Simulation summary

At the WC level, Sc4InN5 [R-3m, rhombohedral] shows a calculated maximum gap around the Fermi energy of 0.410 eV and a calculated energy separation between the highest filled and lowest empty states of 0.410 eV.
At the GGA-PBEsol level, Li_Mg in MgZnO2 [P-6m2, hexagonal] (1 in 8) shows a calculated maximum gap around the Fermi energy of 1.322 eV and a calculated energy separation between the highest filled and lowest empty states of 0.000 eV. Experimentally, MgZnO2 (alloy, P63mc) has a band gap of 4.5 eV (film).